Calculated properties

r²SCAN+SOC predicts that Pt2GeSi (Pmn21) has a density of states at the Fermi level of 0.218 states/eV per atom.
MACE-MPA-0 (machine-learned potential) gives PbGe2Se3 (P-3m1) (-0.8% isotropic strain within the (0001) plane) a volume of 24.8 Å³/atom.
r²SCAN gives K2As4S7 (C2/c) (same cell size and shape as K2Sb4S7) a mean electron mass of 0.88 m_e.
vdW-DF2 predicts that ScBN2 (Pmm2) has a hole mass (harmonic mean over directions) of 1.184 m_e.
r²SCAN gives ScInN2 (P4/mmm) (-0.5% uniaxial strain along [110]) a lowest optical phonon at the zone centre (negative if imaginary) of 159.3 cm⁻¹.
GGA-PBE predicts that TaMoCo6 (P4/mmm) ((001) biaxial strain, ε_∥ = +4.5%, ε_⊥ = 0) has a density of states within about 0.2 eV of the Fermi level of 0.721 states/eV per atom, a spin polarisation near the Fermi level of -52.23 %, a largest spin moment on one atom of 0.808 μB, an energy relative to the unstrained cell of 66.98 meV/atom and a mean in-plane stress, positive in tension of 18.75 GPa.
PET-OMat-S (machine-learned potential) predicts that SnSi5C6 (P3m1) (remark: without LO-TO splitting) has a top optical phonon of 919 cm-1.
GGA-PBE gives ordered Mg0.8Zn0.2O (R-3m) a volume of 9.7 Å³/atom.
GGA-PBEsol gives LaSc2S4I (P4/mmm) (uniaxially strained by -3% along [100]) (remark: without LO-TO splitting) a top optical phonon of 341 cm-1.
MACE-MPA-0 (machine-learned potential) predicts that FeCo2Si (Fm-3m) (-1% biaxial strain in the (001) plane) has a volume of 11.0 Å³/atom.
rVV10 predicts that TaWO4 (P-6m2) has a volume of 12.2 Å³/atom.
GGA-PBEsol gives Li2TaNbO6 (R3) (+2.4% biaxial strain in the (0001) plane, other dimensions held) a hole mass (harmonic mean over directions) of 2.038 m_e, an energy relative to the unstrained cell of 8.480 meV/atom and a mean in-plane stress, positive in tension of 5.666 GPa.
GGA-PBE predicts that tetragonal YOCl (+1.5% isotropic strain within the (110) plane) has a lowest optical phonon at the zone centre (negative if imaginary) of 67.43 cm⁻¹, a mean electronic relative permittivity of 4.209 and a long-wavelength refractive index (mean over directions) of 2.052.
RPBE gives HfPtS4 (P-4m2) a theoretical band gap of 0.00 eV.
GGA-PBE predicts that cotunnite SrF2 (remark: without LO-TO splitting) has a top optical phonon of 355 cm-1. Measurements on SrF2 (fluorite, Fm-3m) find a highest zone-centre phonon of 383 cm⁻¹ (300 K).
PBEsol+D3(BJ) predicts that ordered ZnS0.5Se0.5 (P-4m2) has an energy relative to the P3m1 structure of -4.61 meV/atom.
DFT-LDA predicts that laffittite (AgHgAsS3) ((001) biaxial strain, ε_∥ = -4.5%, ε_⊥ = 0) has a theoretical band gap of 1.08 eV. In the lab, unstrained AgHgAsS3 (Cc) shows an optical gap of 1.9 eV (at an unstated temperature).
GGA-PBEsol gives Al2AsN (Cm) (-0.5% isotropic strain within the (010) plane) a volume of 15.5 Å³/atom.
SevenNet-0 (machine-learned potential) gives TiMo (R-3m) (remark: doubtful: it relaxed to a cell whose proportions differ from the given one's by over 8%) a volume of 16.7 Å³/atom.
DFT-LDA gives Au3AgSb (P2/m) a density of states within about 0.2 eV of the Fermi level of 0.339 states/eV per atom.
PBE+D3(BJ) gives NbMoS2Se2 (P-6m2) a theoretical band gap of 0.00 eV.
AM05 gives In4Ga3AlN8 (Pm) (+1.5% shear strain between [001] and [010]) a theoretical smallest direct gap of 0.514 eV.
PBE+D3(BJ) gives GaN (+1.5% isotropic strain within the (0001) plane) a volume of 11.9 Å³/atom. Experiment gives unstrained GaN (P63mc) a volume of 11.52 Å³/atom (diffraction).
PET-OMat-S (machine-learned potential) gives HfSi4C5 (P3m1) a lowest optical phonon at the zone centre (negative if imaginary) of 26.59 cm⁻¹.